First-principles data

| Formula | Space group | Case | Method | Remark | Heat of formation [eV/atom] | measured |
|---|---|---|---|---|---|---|
| InGaAl2O6 | R3 | - | vdW-DF-cx | - | -2.5 | - |
| Cs2SiF6 | Fm-3m | - | r²SCAN | - | -3.4 | formation enthalpy -2801 kJ/mol (298 K) |
| cubic Pt3Au | Pm-3m | - | SevenNet-0 (machine-learned potential) | - | 0.1 | - |
| hexagonal germanium(IV) oxide | - | - | r²SCAN | doubtful: it includes the strain energy of another functional's geometry | -1.7 | formation enthalpy -131.7 kcal/mol (quartz type) |
| tetragonal HfTi2N2O | I4mm | - | SevenNet-0 (machine-learned potential) | - | -2.0 | - |
| rhombohedral tantalum disulphide (TaS2) | R-3m | - | SevenNet-0 (machine-learned potential) | doubtful: it includes the strain energy of another functional's geometry | -1.0 | TaS2 (P63/mmc): formation enthalpy -354 kJ/mol (powder, Kubaschewski's thermochemical tables) |
| cubic RuAg2 | Fm-3m | - | PET-OMat-S (machine-learned potential) | - | 1.1 | - |
| α-KHF2 | I4/mcm | - | LDA | doubtful: it includes the strain energy of another functional's geometry | -2.5 | formation enthalpy -928.4 kJ/mol (298 K) |
| tetragonal CaLi2 | I4/mmm | - | PBEsol | - | 0.0 | CaLi2 (P63/mmc): formation enthalpy -8.099 kJ/mol, or -0.02798 eV/atom (solution calorimetry in liquid Al) |
| cubic ordered InSb0.75P0.25 | P-43m | - | PET-OMAD-S (machine-learned potential) | - | -0.1 | - |
| orthorhombic Sc2AlN3 | Immm | - | LDA | doubtful: it includes the strain energy of another functional's geometry | -2.0 | - |
| rhombohedral ordered AlSe0.5S0.5 | R3m | 2D slab, 1 layer | PBE+D3(BJ) | - | -0.7 | - |